rev-vdW-DF2 predicts that palladium dioxide (PdO$_2$) (P6$_3$mc) has a bulk modulus of 74 GPa.
DFT-PBEsol predicts that Ba2Au3Ga (Pmm2) has a lowest optical phonon at the zone centre (negative if imaginary) of 48.19 cm⁻¹.
PET-OMat-S (machine-learned potential) gives Mg$_6$AlGa (P4/mmm) a lowest optical phonon at the zone centre (negative if imaginary) of 92.57 cm⁻¹.
PET-OMat-S (machine-learned potential) predicts that RuCoAl (Cmcm) has a lowest optical phonon at the zone centre (negative if imaginary) of 25.24 cm⁻¹.
PET-OMat-S (machine-learned potential) predicts that CdSnSeTe (R$\bar{3}$m) (cell parameters taken from PbSnSeTe) has a lowest optical phonon at the zone centre (negative if imaginary) of -62.69 cm⁻¹.
DFT-PBEsol predicts that calcite-type gallium borate has a volume of 9 Å³/atom. As measured, it has a volume of 8.53 Å³/atom (100 K, diffraction).
DFT-r2SCAN gives cubic hafnium(IV) nitride a lowest optical phonon at the zone centre (negative if imaginary) of 91.37 cm⁻¹, a mean electronic relative permittivity of 10.08, a long-wavelength refractive index (mean over directions) of 3.174 and a birefringence (extraordinary less ordinary index) of 0.000.
DFT-PBEsol gives Pb$_3$PO$_4$F$_3$ (P1) (remark: without LO-TO splitting) a highest zone-center phonon frequency of 1037 cm-1.